{"compound": "orthorhombic V3CAs", "space_group": "Cmcm", "method": "DFT (r2SCAN)", "shear modulus [GPa]": 85.7, "Young's modulus [GPa]": 225}
{"compound": "monoclinic Li2Al2SeSCl4", "space_group": "C2", "method": "r2SCAN+rVV10", "energy above competing phases [meV/atom]": 12}
{"compound": "delta-WC", "method": "r2SCAN+rVV10", "density [g/cm³]": 15.69, "energy above competing phases [meV/atom]": -190, "cohesive energy [eV/atom]": 8.26, "states at Fermi level [per eV per atom]": 0.14, "experimental value": "density 15.7 g/cm³ (simple hexagonal), cohesive energy 8.31 eV per atom (hexagonal, atomization energy from thermochemical data at 298 K)"}
{"compound": "orthorhombic GdTeS", "space_group": "Cmce", "method": "DFT (PBE)", "net moment [μB/atom]": 0.00}
{"compound": "KCrF2", "space_group": "I4/mcm", "method": "r2SCAN+U", "energy of formation [eV/atom]": -2.21}
{"compound": "Ti2GeC MAX phase", "space_group": "P63/mmc", "method": "DFT (r2SCAN)", "shear modulus [GPa]": 114, "Young's modulus [GPa]": 279}
{"compound": "triclinic Rb6La2I7Br5", "space_group": "P1", "method": "r2SCAN+rVV10", "volume [Å³/atom]": 41.3}
{"compound": "orthorhombic Sc2BeB2C", "space_group": "Pmm2", "method": "r2SCAN+rVV10", "computed band gap [eV]": 0.00}
{"compound": "WC-type NbN", "method": "DFT (PBE)", "net moment [μB/atom]": 0.00}
{"compound": "tetragonal CuScS2", "space_group": "I-42d", "method": "HSEsol", "computed least direct gap [eV]": 2.45, "density [g/cm³]": 3.48, "energy above competing phases [meV/atom]": 180, "experimental value": "CuScS2 (P3m1): smallest direct gap 2.3 eV (optical absorption)"}
{"compound": "orthorhombic Y3Mn2As2F7", "space_group": "Immm", "method": "r2SCAN+U", "energy of formation [eV/atom]": -3.19}
{"compound": "tetragonal TlInAl2Te4", "space_group": "I422", "method": "r2SCAN+rVV10", "volume [Å³/atom]": 30.6}
{"compound": "tetragonal ThNiC", "space_group": "P42/mmc", "method": "DFT (r2SCAN)", "volume [Å³/atom]": 16.7}
{"compound": "cubic Cs3TaS4", "space_group": "P213", "method": "hybrid DFT (HSE06)", "computed band gap [eV]": 4.01}
{"compound": "tetragonal NpGeO4", "space_group": "I41/amd", "method": "DFT (PBE)", "computed band gap [eV]": 0.14}
{"compound": "monoclinic Mn2PtAl2", "space_group": "C2/m", "method": "r2SCAN+rVV10", "density [g/cm³]": 8.49, "energy above competing phases [meV/atom]": 87, "cohesive energy [eV/atom]": 4.64, "states at Fermi level [per eV per atom]": 0.40}